Computed values

La6IrO12 (R-3, #148), +2.4% strain applied along the [0001] axis; LDA+SOC; net magnetic moment μ 0.13 μ_B/atom
La2Fe2O3S2 (I4/mmm, #139); WC; net magnetic moment μ 0.89 μ_B/atom
K2VMnF6 (Fm-3m, #225); GGA-PBEsol; net magnetic moment μ 0.20 μ_B/atom
Co3NiRu4 (Im-3m); HSEsol; net magnetic moment μ 1.97 μ_B/atom
MnCd3Se4 (P-42m, #111); r²SCAN+rVV10; net magnetic moment μ 0.00 μ_B/atom
HfFe4Au (F-43m, #216); HSE06 hybrid DFT; net magnetic moment μ 1.71 μ_B/atom
Ni2Ag3 (R-3m, #166); r²SCAN+rVV10 (remark: doubtful); net magnetic moment μ 0.27 μ_B/atom
MnFePdGa (F-43m, #216); PBEsol+SOC; net magnetic moment μ 1.02 μ_B/atom
SrMn2Sb2 (I4/mmm, #139), 0.5 GPa; MS-PBEl; net magnetic moment μ 0.00 μ_B/atom
CaVZnF6 (P312, #149); LDA+U; net magnetic moment μ 0.33 μ_B/atom
CsKMnF2Cl4 (I-4m2); r²SCAN+rVV10; net magnetic moment μ 0.33 μ_B/atom
Li3Ru (P6_3/mmc, #194); SOGGA; net magnetic moment μ 0.16 μ_B/atom
MgCoGa (I4mm, #107), fixed MgRuGa cell; DFT-LDA; net magnetic moment μ 0.20 μ_B/atom
CuPtF6 (R-3, #148), -1% strain applied along the [0001] axis; r2SCAN meta-GGA; net magnetic moment μ 0.12 μ_B/atom
Cu3Al2NiO6 (C2/m, #12); HSE06 hybrid DFT; net magnetic moment μ 0.08 μ_B/atom
MnFeZn4 (P4/mmm, #123), +1.6% uniaxial deformation along [100], cell otherwise fixed; HSE06 hybrid DFT; net magnetic moment μ 1.18 μ_B/atom
Gd6Ga2CO (Fm-3m, #225); r2SCAN meta-GGA; net magnetic moment μ 4.37 μ_B/atom
CrTe2 (Cmcm); DFT-LDA; net magnetic moment μ 0.00 μ_B/atom; vs experimental value: CrTe2 (P-3m1): saturation moment per atom = 0.5667 μB
NaLi2MoF6 (R-3, #148), +3% strain applied along the [0001] axis; optB88-vdW; net magnetic moment μ 0.30 μ_B/atom
MnNiPdSe6 (P312, #149); HISS (remark: not the ground state); net magnetic moment μ 0.34 μ_B/atom
L21 TiMn2Si; r²SCAN+rVV10 (remark: doubtful); net magnetic moment μ 0.50 μ_B/atom
Li3CeBi2 (P-3m1, #164), (10-10) plane strained biaxially by +1.5%, remaining dimensions unchanged; DFT-LDA; net magnetic moment μ 0.16 μ_B/atom
FeRh2Sb (I4/mmm); HSE12s; net magnetic moment μ 0.93 μ_B/atom; vs experimental value: FeRh2Sb (phase not stated): saturation moment per atom = 0.7 μB (77 K, in 7 kOe)
Ca2DyS3 (P-3m1, #164); r2SCAN meta-GGA; net magnetic moment μ 0.74 μ_B/atom
Heusler Co2MnGa (Fm-3m, #225), +4.5% strain applied along the [111] axis; LAK; net magnetic moment μ 1.37 μ_B/atom; vs experimental value: unstrained Co2MnGa (L21 full Heusler (Cu2MnAl type), Fm-3m): saturation moment per atom = 1.012 μB (magnetometry)
CaMg2VO4 (Cmmm, #65); GGA-PBEsol (remark: not the ground state); net magnetic moment μ 0.35 μ_B/atom
EuPo (Fm-3m); HSE12; net magnetic moment μ 3.50 μ_B/atom
InScTi2Ag2 (I4mm, #107); DFT-LDA; net magnetic moment μ 0.00 μ_B/atom
Co7Al (Fm-3m, #225), -1.5% strain applied along the [001] axis; PBEsol+SOC; net magnetic moment μ 1.26 μ_B/atom
Ti3Pd2Zn (P4mm, #99); PBEsol+SOC; net magnetic moment μ 0.11 μ_B/atom
tetragonal diiron boride (I4/mcm, #140), 8 GPa; HSE06 hybrid DFT; net magnetic moment μ 1.68 μ_B/atom; vs experimental value: Fe2B (CuAl2 type, I4/mcm) at ambient pressure: saturation moment per atom = 1.27 μB
NiWF6 (R-3, #148); r²SCAN+SOC; net magnetic moment μ 0.01 μ_B/atom